Computed values

When Cu2NiRu2 (Immm, no. 71) (in the Co2NiCu2 lattice) is calculated with GGA-PBEsol, the mean nearest-neighbour (NN) spacing is 2.391 Å and the average nearest-neighbor distance at the 12-coordinate Ru site is 2.500 Å.
When WSnO5 (Amm2, no. 38) is calculated with HSE, the computed band gap is 1.23 eV.
We ran GGA-PBEsol on Zn2Ti (I4/mmm, no. 139) and found that its average volume per atom is 14.4 Å³ per atom. In experiments on Zn2Ti (P63/mmc), the volume is 15.19 Å³/atom (diffraction).
When MoSeTe (P63mc, no. 186) is calculated with DFT-LDA, the single-crystal elastic constant C13 is 14.82 GPa, the single-crystal elastic constant C33 is 55.03 GPa, the single-crystal elastic constant C44 is 20.79 GPa and the Poisson's ratio (Voigt–Reuss–Hill average) is 0.208.
We ran rev-vdW-DF2 on VCrSe2Te2 (P-6m2, no. 187) (under biaxial strain of -3% in the (0001) plane) and found that its unit-cell edge length a is 3.261 Å, its unit-cell edge length c is 13.63 Å, its crystal density is 6.827 g/cm3, its mean nearest-neighbour (NN) spacing is 2.555 Å, its distance from selenium to the closest atom in its first coordination shell is 2.441 Å and its maximum first-shell bond length around selenium is 2.441 Å.
We ran PET-OMat-S (machine-learned potential) on MnP-type PtSi (+3% strain applied along the [001] axis) and found that its average volume per atom is 15.5 Å³ per atom. When unstrained PtSi (Pnma) is measured, the volume is 14.79 Å³/atom (diffraction).
When Na2Mg3P2S (P4/mmm, no. 123) is calculated with r2SCAN+D4 (remark: doubtful: it includes the strain energy of another functional's geometry), the ΔEf is -0.72 eV per atom.
When TiHfSr2O6 (P4/mmm, no. 123) (under an applied pressure of 3 GPa) is calculated with optB88-vdW (remark: doubtful), the electron band mass is 0.66 m_0.